[HSE06] MgLi2SiSe4 (I-42m): average electron effective mass = 0.25 m_0
[rigid-ion Morse (force field)] BaSrSc4O8 (P-31m): incompressibility = 76 GPa
[r²SCAN+rVV10] lanthanum ferrite (P4mm): highest spin moment of any atom = 3.912 μ_B, 50th-percentile optical transition energy = 5.624 eV; vs measured: LaFeO3 (Pnma): ordered moment 4.6 μB (for Fe)
[MACE-MPA-0 (machine-learned potential)] barium aluminum selenide (Ba3Al2Se6) (I4/mmm): VRH shear modulus G = 18.49 GPa, VRH Young's modulus = 48.25 GPa, single-crystal elastic constant C11 = 61.41 GPa, single-crystal elastic constant C12 = 37.46 GPa, single-crystal elastic constant C13 = 21.98 GPa, single-crystal elastic constant C33 = 85.28 GPa
[HISS] InLaAu2Zn2 intermetallic (C2/m): DOS near EF (about ±0.2 eV) = 0.445 states/eV per atom
[mBEEF] Mn2CoPt2Pd3 intermetallic (Amm2): DOS near EF (about ±0.2 eV) = 0.567 states/eV per atom, spin polarization around the Fermi energy = -17.87 %, highest spin moment of any atom = 4.124 μ_B
[LDA] CoAl (R-3m): total magnetic moment per atom = 0.31 μB/atom
[BEEF-vdW] Cu3AsS4 (P-43m), -2.4% equibiaxial strain in (001), other strain components zero: calculated E_gap = 0.00 eV; vs measured: unstrained Cu3AsS4 (Pmn21): band gap 1.28 eV (powder, diffuse reflectance absorption edge)
[HSE06] YPd intermetallic (Cmcm): ΔEf = -1.06 eV/atom; vs measured: YPd (phase not stated): formation enthalpy -190 kJ/mol (298 K, high temperature calorimetry)
[PBEsol] ErZn5 intermetallic (P6/mmm): DOS near EF (about ±0.2 eV) = 1.355 states/eV per atom, spin polarization around the Fermi energy = -76.61 %, highest spin moment of any atom = 2.473 μ_B
[PET-OMat-S (machine-learned potential)] Ti4RuCu3 intermetallic (Pmm2): incompressibility = 132 GPa
[TM] niobium cobalt silicide (NbCo3Si2) (P4/mmm), constrained to the NbCo3Al2 lattice: total magnetic moment per atom = 0.21 μB/atom